DFT results

Crystal  Space group  System  lab value  Functional  Remark  Result
HfFe6Ge6  P6/mmm  -1.6% biaxial strain in the (10-10) plane  unstrained HfFe6Ge6 (P6/mmm): ordered moment 1.9 μB (for Fe, powder neutron diffraction at low temperature)  AM05  -  density of states within about 0.4 eV of the Fermi energy 0.991 states/eV per atom; spin polarization around the Fermi energy -41.52 %; max. atomic spin moment m_s 1.291 μB
V6Cr2Mo3In  Immm  at 6 GPa  -  SCAN+rVV10  -  density of states within about 0.4 eV of the Fermi energy 0.741 states/eV per atom
C6CrNb2Ta3  P3m1  uniaxial [1-100] strain of -4.5%, laterally clamped  -  r2SCAN  -  density of states within about 0.4 eV of the Fermi energy 0.304 states/eV per atom; spin polarization around the Fermi energy 2.63 %; max. atomic spin moment m_s 2.025 μB
Ag5Al6  Immm  -  -  LDA  -  density of states within about 0.4 eV of the Fermi energy 0.340 states/eV per atom
Pd3In7  Im-3m  -  -  MS2  doubtful  density of states within about 0.4 eV of the Fermi energy 0.286 states/eV per atom
Nb3Se8Zr  R-3m  -  -  LDA  -  density of states within about 0.4 eV of the Fermi energy 0.539 states/eV per atom
Cu9In4  P-43m  -  -  LDA  -  density of states within about 0.4 eV of the Fermi energy 0.190 states/eV per atom
Co3Mo4NiRh8  Cm  -  -  HSE06  -  density of states within about 0.4 eV of the Fermi energy 0.422 states/eV per atom; spin polarization around the Fermi energy 18.14 %; max. atomic spin moment m_s 2.239 μB
Al5Ga3N7P  P3m1  -  -  TM  -  density of states within about 0.4 eV of the Fermi energy 0.062 states/eV per atom
Cu4In3Ni4Pd  P3m1  external pressure of 3 GPa  -  LDA  -  density of states within about 0.4 eV of the Fermi energy 0.521 states/eV per atom
Ca2LaAg2Al7  R-3m  -  -  TPSS  -  density of states within about 0.4 eV of the Fermi energy 0.410 states/eV per atom
Mo2S8TaW  Cm  under biaxial strain of -2.4% in the (100) plane  -  GFN1-xTB (tight binding)  -  density of states within about 0.4 eV of the Fermi energy 0.363 states/eV per atom; strain-induced change in total energy 13.25 meV per atom; mean in-plane stress (negative in compression) -5.452 GPa
V3Cr4  R-3  at 7.5 GPa  -  MS2  -  density of states within about 0.4 eV of the Fermi energy 0.843 states/eV per atom
FeIS2  C2/m  -  -  PBEsol  -  density of states within about 0.4 eV of the Fermi energy 0.839 states/eV per atom; max. atomic spin moment m_s 0.405 μB
Hf4Fe4Cu2Rh2AlIn3  Fmm2  -  -  r2SCAN  not the ground state  density of states within about 0.4 eV of the Fermi energy 0.694 states/eV per atom; spin polarization around the Fermi energy -23.95 %; max. atomic spin moment m_s 1.891 μB
S7TaTeW3  P3m1  -  -  HSE06+D3(BJ)  -  density of states within about 0.4 eV of the Fermi energy 0.169 states/eV per atom
Co5Pd2  Immm  spins ferromagnetic  -  LDA  -  density of states within about 0.4 eV of the Fermi energy 1.141 states/eV per atom; spin polarization around the Fermi energy -52.90 %; max. atomic spin moment m_s 1.712 μB
Pd3Mg7  Im-3m  -  -  TM  doubtful  density of states within about 0.4 eV of the Fermi energy 0.381 states/eV per atom
ordered Hf0.25Zr0.25Ti0.5PdCuGa  I-42m  external pressure of 7.5 GPa  -  r2SCAN  -  density of states within about 0.4 eV of the Fermi energy 0.388 states/eV per atom
Hf7Ni6  R-3m  -  -  PBEsol  -  density of states within about 0.4 eV of the Fermi energy 0.972 states/eV per atom
AsW  Cmcm  under biaxial strain of +1.5% in the (001) plane  -  TM  -  density of states within about 0.4 eV of the Fermi energy 0.547 states/eV per atom
Ni4Au2CuAgPb8  C2/m  -  -  LDA  -  density of states within about 0.4 eV of the Fermi energy 0.566 states/eV per atom
CoAg6Al  P4/mmm  -  -  TM  -  density of states within about 0.4 eV of the Fermi energy 0.391 states/eV per atom; max. atomic spin moment m_s 1.836 μB
Ba4I2STe  Cmmm  -  -  r2SCAN  -  density of states within about 0.4 eV of the Fermi energy 0.413 states/eV per atom; E − E(P2/m ordering) 43.45 meV per atom
CaAuGa  Pnma  +1.8% shear strain between [001] and [100]  -  PBEsol  -  density of states within about 0.4 eV of the Fermi energy 0.484 states/eV per atom; strain-induced change in total energy 0.462 meV per atom; shear stress τ 0.380 GPa
Ta5S8  C2/m  at 1.5 GPa  -  LDA  -  density of states within about 0.4 eV of the Fermi energy 0.360 states/eV per atom
Al4MoNb3  Amm2  -  -  vdW-DF2  -  density of states within about 0.4 eV of the Fermi energy 0.723 states/eV per atom
GaN2Ti3  P6_3/mmc  external pressure of 10 GPa  -  r2SCAN  -  density of states within about 0.4 eV of the Fermi energy 0.447 states/eV per atom
TiVPb2S8  P-3m1  -  -  r2SCAN  -  density of states within about 0.4 eV of the Fermi energy 0.315 states/eV per atom; spin polarization around the Fermi energy 65.11 %; max. atomic spin moment m_s 1.448 μB
Al7Cu2Pt5  Cmmm  -  -  PBEsol  -  density of states within about 0.4 eV of the Fermi energy 0.249 states/eV per atom
AlCr5V6  Immm  -  -  HISS  -  density of states within about 0.4 eV of the Fermi energy 0.632 states/eV per atom
C2HfV2  C2/m  ordered C2/m structure  -  v2-sregTM  -  density of states within about 0.4 eV of the Fermi energy 0.552 states/eV per atom